{"formula": "TaZnTl₂", "sg": "No. 123", "xc": "PBEsol", "energy of formation [eV per atom]": 0.50}
{"formula": "Y₄HfZr₃O₁₄", "sg": "No. 166", "xc": "r2SCAN", "lattice constant a [Å]": 7.408, "lattice constant c [Å]": 18.17, "density [g/cm³]": 5.950, "mean distance to the nearest neighbour [Å]": 2.126, "shortest distance from O to its first shell of neighbours [Å]": 2.059, "longest distance from O to its first shell of neighbours [Å]": 2.278}
{"formula": "Ti₄Co₃Ni", "sg": "No. 38", "xc": "PBEsol", "energy of formation [eV per atom]": -0.41}
{"formula": "In₄Pd₆SnPb", "sg": "No. 12", "case": "(100) in-plane biaxial strain of -0.5%", "xc": "r2SCAN", "theoretical band gap [eV]": 0.00}
{"formula": "Ba₂Na₃Se₂Te₂", "sg": "No. 139", "xc": "HSE06", "theoretical band gap [eV]": 0.00}
{"formula": "CdZnTe2", "sg": "R3m", "case": "-1% biaxial strain in the (0001) plane", "xc": "vdW-DF-cx+U", "volume [Å³ per atom]": 30.7}
{"formula": "NiTi austenite", "xc": "CHGNet 0.3.0 (machine-learned potential)", "volume [Å³ per atom]": 13.6, "experiment": "NiTi (P21/m): volume = 13.64 Å³/atom (diffraction)"}
{"formula": "Ti₂MnIr₂PdIn₂", "sg": "No. 115", "case": "in the Ti₂MnIr₂PdAl₂ lattice", "xc": "r2SCAN", "theoretical band gap [eV]": 0.00}